First-principles data

1. tetragonal In2MgLi2 in P4/mbm: r2SCAN, from the optical spectrum plasma energy of the free electrons 5.59 eV
2. hexagonal MoTaIn2S4 in P-6m2: r2SCAN, from the optical spectrum plasma energy of the free electrons 3.87 eV
3. tetragonal ThSbN in I4/mmm, wavelength: 1064, thickness: 10: r2SCAN, from the optical spectrum plasma energy of the free electrons 5.27 eV
4. tetragonal CuKTe2 in P4/nmm: r2SCAN, from the optical spectrum plasma energy of the free electrons 5.07 eV
5. cubic RhSi in Pm-3m: r2SCAN, from the optical spectrum plasma energy of the free electrons 7.01 eV [experimental value: RhSi (P213): plasma energy 1.39 eV (Drude fit to the optical conductivity from reflectivity)]
6. trigonal Sn5Sb4Te3 in P3m1: r2SCAN+rVV10, from the optical spectrum plasma energy of the free electrons 4.25 eV
7. hexagonal BiPd2Te in P-6m2: r2SCAN+rVV10, from the optical spectrum plasma energy of the free electrons 5.30 eV
8. beta-ThSi2: r2SCAN, from the optical spectrum plasma energy of the free electrons 5.54 eV